Computed values

w-BAs | GGA-PBEsol | average electron effective mass 0.31 m0
ScB3N4 [P-43m] | GGA-PBEsol | average electron effective mass 0.50 m0
GaB2N2P [P3m1], lattice fixed to that of AlB2N2P | r2SCAN meta-GGA | average electron effective mass 0.41 m0
Pb3Se2Te [P-3m1] | GGA-PBEsol (remark: doubtful) | average electron effective mass 0.11 m0
GaInP2 [P-4m2] | DFT-LDA | average electron effective mass 0.07 m0; vs observed: GaInP2 (alloy, F-43m): electron mass = 0.092 m_e (film, optically detected cyclotron resonance)
MgZnSe2 [R-3m] | r2SCAN meta-GGA | average electron effective mass 0.24 m0
Al2AsSb [P-4m2] | revPBE | average electron effective mass 0.15 m0
ScAlN2 [P3m1], -4.5% (0001) biaxial strain | DFT-LDA (remark: doubtful) | average electron effective mass 0.85 m0
2H-SiGe, -2.4% equibiaxial strain in (0001), other strain components zero | GGA-PBEsol (remark: doubtful: the gap is so narrow that the bands may be inverted) | average electron effective mass 0.25 m0
NaNCO [R3m], at 2.5 GPa | DFT-LDA | average electron effective mass 0.59 m0
InBN2 [P-4m2] | DFT-LDA | average electron effective mass 0.18 m0
ZnIn2Se4 [I-4] | rev-vdW-DF2 | average electron effective mass 0.09 m0
zinc-blende InP, uniaxial [001] strain of -1.5% | GLLB-SC | average electron effective mass 0.08 m0; vs observed: unstrained InP (zincblende, F-43m): electron mass = 0.077 m_e (300 K)
wurtzite AlN [P63mc], at 6 GPa | GGA-PBEsol | average electron effective mass 0.31 m0
zinc-blende ZnO | GGA-PBEsol | average electron effective mass 0.11 m0; vs observed: ZnO (P63mc): electron mass = 0.24 mₑ
MgHgS2 [P-4m2], -3% axial strain along [001] at fixed cross-section | GGA-PBEsol | average electron effective mass 0.15 m0